Compound; Symmetry; System; Theory; Result; expt.
Ge3Sn; C2/m; -; PET-OMat-S (machine-learned potential); volume 26.9 Å³ per atom; -
orthorhombic ordered W0.25Mo0.75S1.5Te0.5; Imm2, no. 44; ε_biax = +1.5% in the (010) plane; r2SCAN+D3(BJ); "lattice constant a 3.299 Å; lattice constant b 26.23 Å; lattice constant c 5.681 Å; density 6.209 g/cm³; mean distance to the nearest neighbour 2.462 Å; shortest distance from Te to its first shell of neighbours 2.704 Å"; -
trigonal Sc2S2Se; P-3m1, no. 164; -; PET-OMat-S+D3(BJ) (machine-learned potential); formation energy -1.53 eV per atom; -
hexagonal Zr6CoGa2; P-62m, no. 189; -; SevenNet-0 (machine-learned potential); volume 20.1 Å³ per atom; -
MgTe; F-43m; -; GGA-PBEsol; mean electronic relative permittivity 5.583; -
WMoSe4; -; sheet; LAK; ionization energy 5.34 eV; -
GaInAsSb; R3m; +4.5% uniaxial strain along [0001], other dimensions held; LDA; "mean distance to the nearest neighbour 2.571 Å; shortest distance from In to its first shell of neighbours 2.648 Å; longest distance from In to its first shell of neighbours 2.889 Å"; -
SnSi3C2Ge2; P3m1; +2% biaxial strain in the (0001) plane, other dimensions held; LDA; "mean distance to the nearest neighbour 2.082 Å; shortest distance from Ge to its first shell of neighbours 2.301 Å; longest distance from Ge to its first shell of neighbours 2.397 Å"; -
hexagonal Ru5Pt3; P-6m2, no. 187; -; r²SCAN; "lattice constant a 2.726 Å; lattice constant c 17.73 Å; density 15.87 g/cm³; mean distance to the nearest neighbour 2.652 Å; shortest distance from Pt to its first shell of neighbours 2.726 Å; longest distance from Pt to its first shell of neighbours 2.878 Å"; -
orthorhombic metatelluric acid (H2TeO4); P212121, no. 19; ε_biax = -2.25% in the (001) plane; MACE-MPA-0+D3(BJ) (machine-learned potential); volume 11.8 Å³ per atom; -
tetragonal ThIr2Si2; P4/nmm, no. 129; ε_biax = +1.5% in the (001) plane; r²SCAN; strain normal to the (001) plane -1.448 %; -
tetragonal HoNi10Si2; P4/nmm, no. 129; -; GGA-PBE; volume 11.9 Å³ per atom; volume 11.98 Å³/atom (diffraction)